Computed values

compound  theory  volume [Å^3/atom]  experimental value
B20 nickel monosilicide  r²SCAN  11.1  NiSi (Pnma): volume 12.09 Å³/atom (diffraction)